At the PBE+D3(BJ) level, In2Al3P2As3 in R3m shows an electron effective mass of 0.08 m0.

At the WC level, a neutral Zr vacancy in Zr2GeSiS2 in P-4m2 (24-atom cell, from the pure elements) (remark: doubtful: it includes the strain energy of another functional's geometry) shows an E_f of 4.51 eV.

At the PBE+D3(BJ) level, the neutral point defect S_Se (next to 2 Sn and 1 Ta) in SnTaS2Se2 in Pm, No. 6 (24 atoms per supercell) shows an average outward displacement of the defect's nearest neighbors of -0.023 Å and a maximum host-atom displacement of 0.077 Å.

According to rSCAN, scheelite-type lutetium vanadate has a computed band gap E_g of 2.87 eV. Experiment gives LuVO4 (I41/amd) a band gap of 3.8 eV (single crystal).

At the PBE level, CdSb-type zinc monoarsenide shows a cell parameter a of 5.736 Å, a b-axis lattice constant of 7.325 Å, a cell parameter along the c axis of 7.637 Å, a ρ_calc of 5.808 g/cc, a mean nearest-neighbour distance of 2.478 Å and a shortest interatomic distance of 2.462 Å. Experimentally, it has a = 5.679, b = 7.277, c = 7.559 Å (powder, X-ray diffraction, on the paper's own axes).

According to HSE06, a (11-20)-oriented slab of germanium(II) telluride (approx. thickness 8 Å, Sn instead of the outermost Ge) (remark: doubtful: the step to a band edge, which was taken from another method's bands, may not hold here) has a computed band gap E_g of 0.65 eV.

At the r2SCAN+D3(BJ) level, Li2KPS4 in I-42m, No. 121 shows a computed maximum gap around the Fermi energy of 2.824 eV and a computed energy separation between the highest filled and lowest empty states of 2.824 eV.

At the PBEsol level, TaMo in Cmmm shows a computed band gap E_g of 0.00 eV.